## ordered Ga$_{0.5}$Al$_{0.5}$P (R3m)
DFT-PBE results
volume per atom: 20.9 Å³ per atom

## Hf$_{2}$ZrS$_{6}$ (R$\bar{3}$), +1.5% equibiaxial strain in (0001)
PBE+D3(BJ) results
volume per atom: 22.1 Å³ per atom

## Si$_{2}$GeO$_{6}$ (C222)
PET-MAD-S 1.6 (machine-learned potential) results
volume per atom: 14.5 Å³ per atom

## AgHgAsS$_{3}$ (Cc), +1.6% equibiaxial strain in (010)
DFT-r2SCAN results
volume per atom: 23.1 Å³ per atom
experiment: unstrained AgHgAsS3 (Cc): volume = 21.86 Å³/atom (diffraction)

## ordered MoSSe$_{0.25}$Te$_{0.75}$ (Cm), -1.6% equibiaxial strain in (100)
PBE+D3(BJ) results
volume per atom: 19.6 Å³ per atom

## fcc Co, ferromagnetic
RPBE results
volume per atom: 11.3 Å³ per atom
experiment: Co (Fm-3m): volume = 11.13 Å³/atom (diffraction)

## Hf$_{2}$ZrCN$_{2}$ (C2), -2.4% equibiaxial strain in (001)
DFT-PBE results
volume per atom: 11.7 Å³ per atom

## AlScO$_{3}$ (Pm$\bar{3}$m)
MACE-MPA-0 (machine-learned potential) results
volume per atom: 9.6 Å³ per atom
experiment: AlScO3 (Pnma): volume = 9.30 Å³/atom (diffraction)

## ordered In$_{0.75}$Ga$_{0.25}$P (Cm), ε_[001] = +0.5%, uniaxial
DFT-PBEsol results
volume per atom: 24.1 Å³ per atom

## NbTi$_{5}$C$_{2}$N$_{2}$ (C2)
DFT-r2SCAN results
volume per atom: 11.8 Å³ per atom

## tetragonal AgO, +3% equibiaxial strain in (100)
PET-OMAD-S+D3(BJ) (machine-learned potential) results
volume per atom: 12.9 Å³ per atom
experiment: unstrained AgO (I41/a): volume = 13.31 Å³/atom (diffraction)

## TaCoAl (Cmmm), external pressure of 1.5 GPa
DFT-PBE results
volume per atom: 14.2 Å³ per atom